Computed values

formula & space group & case & observed & method & remark & result \\
\hline
LaO$_6$ScY$_2$ & P3m1 & - & - & WC & doubtful & directionally averaged hole effective mass (harmonic mean) 1.341 m₀ \\
BaO$_6$SnSrTi & Pmmm & (100)-plane biaxial strain: -1.2% & - & LDA & - & directionally averaged hole effective mass (harmonic mean) 1.028 m₀; ΔE vs. the undeformed cell 4.778 meV/atom; avg. in-plane stress (+ = tension) -4.866 GPa \\
Li$_{16}$N$_8$OSb$_2$ & R-3 & under an applied pressure of 9 GPa & - & PBE+D3 & - & directionally averaged hole effective mass (harmonic mean) 0.851 m₀ \\
ordered Si$_{0.5}$Ge$_{2.5}$N$_4$ & Pm & (001)-plane biaxial strain: +1.2% & - & PBEsol & doubtful & directionally averaged hole effective mass (harmonic mean) 1.558 m₀; ΔE vs. the undeformed cell 3.481 meV/atom \\
gamma-N$_5$P$_3$ & - & (001)-plane biaxial strain: -1.2% & - & PBEsol+D3(BJ) & doubtful & directionally averaged hole effective mass (harmonic mean) 1.094 m₀ \\
CsO$_8$P$_2$Sb & P-3 & uniaxial strain ∥ [0001]: -1.6% & - & optB88-vdW & - & directionally averaged hole effective mass (harmonic mean) 2.433 m₀; ΔE vs. the undeformed cell 0.328 meV/atom; tension-positive uniaxial stress -0.636 GPa \\
Ge$_2$N$_2$O & Imm2 & uniaxial strain ∥ [010]: -1.5% & - & PBE+D3 & - & directionally averaged hole effective mass (harmonic mean) 1.425 m₀; ΔE vs. the undeformed cell 1.409 meV/atom; tension-positive uniaxial stress -2.151 GPa \\
Ga6P5As & P-4m2 & +0.5% uniaxial strain along [100] & - & revPBE & - & directionally averaged hole effective mass (harmonic mean) 0.205 m₀ \\
2H-Se$_2$W & - & (0001)-plane biaxial strain: -0.75% & Se2W (single layer, P63/mmc): hole mass = 0.54 m_e (monolayer, film, ARPES) & LDA & - & directionally averaged hole effective mass (harmonic mean) 0.846 m₀ \\
H$_6$LaO$_6$Y & P-6 & in the YInH$_6$O$_6$ lattice & - & PBE & - & directionally averaged hole effective mass (harmonic mean) 1.015 m₀ \\
β-GaInO$_3$ & - & - & - & LDA & doubtful & directionally averaged hole effective mass (harmonic mean) 5.069 m₀ \\
BeSeTeZn & P3m1 & - & - & PBEsol+U+SOC & - & directionally averaged hole effective mass (harmonic mean) 0.257 m₀ \\
ordered Sc$_{0.5}$Ga$_{0.5}$N & P3m1 & (11-20) plane strained biaxially by +3%, remaining dimensions unchanged & - & PBE & doubtful & directionally averaged hole effective mass (harmonic mean) 0.967 m₀ \\
In$_5$N$_8$Y$_3$ & Cmm2 & in the Y$_3$Sc$_5$N$_8$ lattice & - & LDA & doubtful & directionally averaged hole effective mass (harmonic mean) 0.508 m₀ \\
Hf$_2$NbO$_8$Ti & I-42m & - & - & r2SCAN & doubtful & directionally averaged hole effective mass (harmonic mean) 4.126 m₀ \\
Ga3AlAs4 & P3m1 & at 2 GPa & - & PBE & - & directionally averaged hole effective mass (harmonic mean) 0.117 m₀ \\
HfO$_6$Sc$_2$Sn & R-3 & under an applied pressure of 3 GPa & - & r2SCAN+rVV10 & - & directionally averaged hole effective mass (harmonic mean) 1.477 m₀ \\
I$_6$K$_4$Pb & Pbam & - & - & PBE & doubtful & directionally averaged hole effective mass (harmonic mean) 2.671 m₀ \\
ordered ScGa$_{0.5}$Al$_{0.5}$O$_3$ & Cm & - & - & PBEsol & doubtful & directionally averaged hole effective mass (harmonic mean) 1.745 m₀ \\
ordered Ga$_{0.75}$Al$_{0.25}$P & Pmm2 & - & - & PBEsol & - & directionally averaged hole effective mass (harmonic mean) 0.241 m₀ \\
CaScSe$_2$Te$_2$Y & P2/m & - & - & PBEsol & - & directionally averaged hole effective mass (harmonic mean) 0.264 m₀ \\
SSeSn & Cm & (001)-plane biaxial strain: +2% & - & LDA & doubtful & directionally averaged hole effective mass (harmonic mean) 0.440 m₀ \\
C$_2$Na$_2$Pd & P-3m1 & (0001) plane strained biaxially by +2.4%, remaining dimensions unchanged & - & PBEsol & doubtful & directionally averaged hole effective mass (harmonic mean) 0.730 m₀ \\
K4P3I3 & Cm & - & - & PBE & doubtful & directionally averaged hole effective mass (harmonic mean) 2.137 m₀ \\